Simulation summary

With r²SCAN+D3, we obtain for cubic perovskite potassium magnesium trifluoride an energy of formation of -3.62 eV per atom.
Calculations on L12 scandium trialuminide (based on the r2SCAN crystal structure) with RPA yield an energy of formation of -0.47 eV per atom. In experiments on it, the formation enthalpy is -174 kJ/mol (L12 ordered cubic, 300 K).
With MS2, we obtain for C15 ScAl$_{2}$ an energy of formation of -0.49 eV per atom. As measured, it has a formation enthalpy of -141.6 kJ/mol (reaction calorimetry).
Calculations on cubic GeTe in Fm-3m with PBE+D3 yield an energy of formation of -0.10 eV per atom. As measured, GeTe (R3m) has a formation enthalpy of -7.8 kcal/mol (298 K).